With DFT-PBE, we obtain for LaPt3B (No. 221) (external pressure of 4 GPa) a density of electronic states g(E) within roughly 0.2 eV on either side of the Fermi level of 0.745 states/eV per atom, an elastic tensor component C11 of 232.0 GPa, an elastic tensor component C12 of 145.7 GPa and an elastic tensor component C44 of -40.10 GPa.
With HSE06@PBE, we obtain for GaSb (uniaxially strained by -2.4% along [001]) a theoretical energy band gap of 0.90 eV. Experiment gives unstrained GaSb (zinc blende, F-43m) a band gap of 0.81 eV (0 K, temperature-dependent photoluminescence).
Calculations on Pb2SnNb3O9 (P-3m1) with DFT-r2SCAN yield an average volume per atom of 13.3 Å3/atom.
Calculations on Ag3AsSe4 (I-42m) with DFT (LDA) (remark: doubtful: it includes the strain energy of another functional's geometry) yield an E_f of 0.06 eV per atom.
With DFT-PBEsol, we obtain for YSc4N5 (No. 12) (remark: without LO-TO splitting) a top zone-centre optical mode of 613 cm^-1.
Calculations on AuCu2 (No. 227) with DFT-PBEsol yield a wavenumber of the lowest-lying optical phonon at the Brillouin zone centre (negative if imaginary) of 57.24 cm^-1.
With rigid-ion Morse (force field), we obtain for ordered Mg0.5Zn0.5O (No. 156) (ε_biax = +1.5% in the (0001) plane) a strain energy Es of 2.181 meV atom⁻¹ and a half-trace of the in-plane stress tensor (compression negative) of 1.799 GPa.
Calculations on Ag4In7Sb (No. 160) with rSCAN yield a density of electronic states g(E) within roughly 0.4 eV on either side of the Fermi level of 0.355 states/eV per atom.